| Compound | Symmetry | System | Functional | Remark | Result | lab value |
|---|---|---|---|---|---|---|
| NbWC2 | Pmm2 | 3 + 3 superlattice | r2SCAN | - | mean interatomic distance between niobium and its 6 nearest neighbouring atoms 2.262 Å | - |
| TiRhCu2Ni2 | P-4m2 | 2 + 2 superlattice | r2SCAN | - | E_f -0.24 eV/atom | - |
| MnFeW₂P₄ | P-6m2, #187 | m/n superlattice, m = 2, n = 2 | TASK | - | net spin moment 0.51 μB/atom | - |
| Ta₂NiRh | Pmm2, #25 | m/n superlattice, m = 1, n = 1 | PBEsol | - | electronic density of states near the Fermi level (within about 0.4 eV) 0.951 states/eV per atom; highest Gamma-point phonon wavenumber of the calculated cell 211.5 cm-1 | - |
| Ta₂Pd | P4/nmm, #129 | - | r2SCAN | - | electronic density of states near the Fermi level (within about 0.4 eV) 0.763 states/eV per atom | - |
| Fe3CuBi4Te4 | Pm | - | PBEsol | not the ground state | net spin moment 0.63 μB/atom | - |
| RbKH2S2O6 | P1 | 1 + 1 superlattice | MACE-MPA-0+D3(BJ) (machine-learned potential) | - | V/N 14.8 Å3/atom | - |
| Mn₂CoRhZn₄ | P4/mmm, #123 | m/n superlattice, m = 2, n = 2 | HSE06 | - | net spin moment 1.25 μB/atom | - |
| TaFe4Zn | F-43m | - | HSE06 | - | net spin moment 1.38 μB/atom | - |
| Sr₂InSi | Amm2, #38 | - | revTPSS | - | electronic density of states near the Fermi level (within about 0.4 eV) 0.432 states/eV per atom | - |
| ordered RuSi₀.₅Ge₀.₅ | R-3m, #166 | m/n superlattice, m = 4, n = 4 | PBEsol | - | V/N 12.9 Å3/atom | - |
| Ba₂H₂O₂BrCl | P3m1, #156 | m/n superlattice, m = 2, n = 2 | MACE-MPA-0 (machine-learned potential) | - | V/N 23.9 Å3/atom | - |
| Mo₂AlN | P-6m2, #187 | - | PBEsol | - | electronic density of states near the Fermi level (within about 0.4 eV) 0.671 states/eV per atom | - |
| MgMnW2O8 | P2 | 1 + 1 superlattice | PBEsol | not the ground state | highest Gamma-point phonon wavenumber of the calculated cell 847.1 cm-1; maximum site-projected spin moment 4.056 μ_B | - |
| SrZnIn₂Sn | I4mm, #107 | - | PET-OMat-S (machine-learned potential) | - | E_f -0.33 eV/atom | - |
| SrLaCuSTe₂ | Cmcm, #63 | - | r2SCAN | - | V/N 28.5 Å3/atom | - |
| AgRuRh₂Co₂ | Pm, #6 | m/n superlattice, m = 2, n = 2 | PBEsol | - | net spin moment 0.66 μB/atom | - |
| BaSrGaNbO6 | F-43m | 1 + 1 superlattice | HSE06 | - | mh* (harmonic average over directions) 1.217 mₑ | - |
| ordered W₀.₅Mo₀.₅Ru | P4/mmm, #123 | - | r2SCAN | - | average nearest-neighbor distance 2.739 Å; lattice constant a 2.772 Å; unit-cell parameter c 7.653 Å; mean interatomic distance between ruthenium and its 12 nearest neighbouring atoms 2.750 Å | - |
| cubic antiperovskite Sr₃SiO | Pm-3m, #221 | - | PBEsol | - | theoretical energy band gap 0.00 eV | Sr3SiO (Pnma): optical gap 0.84 eV (from a Tauc plot for a direct gap, at room temperature, by diffuse reflectance, on a pressed powder) |
| NbMoSe₄ | R3m, #160 | m/n superlattice, m = 1, n = 1 | r2SCAN+D3(BJ) | - | theoretical energy band gap 0.00 eV | - |
| hcp Cu | P6₃/mmc, #194 | - | SOGGA | - | V/N 11.2 Å3/atom | Cu (Fm-3m): volume 11.60 Å³/atom (diffraction) |
| ordered Mg₂.₅Cd₂.₅Y | Pmma, #51 | m/n superlattice, m = 2, n = 2 | PET-OMat-S (machine-learned potential) | - | modulus of rigidity (Hill average) 16.41 GPa; VRH Young's modulus 43.51 GPa; Hill-averaged Poisson ratio 0.326; polycrystalline P-wave velocity 3.559 km s⁻¹; shear sound speed (polycrystalline) 1.810 km s⁻¹; Debye temperature ΘD from the average sound velocity 210.0 K | - |
| ScSb | P6₃/mmc, #194 | - | rVV10 | doubtful: it includes the strain energy of another functional's geometry | E_f -0.91 eV/atom | ScSb (Fm-3m): formation enthalpy -224 kJ/mol, or -1.161 eV/atom (298 K, direct synthesis calorimetry) |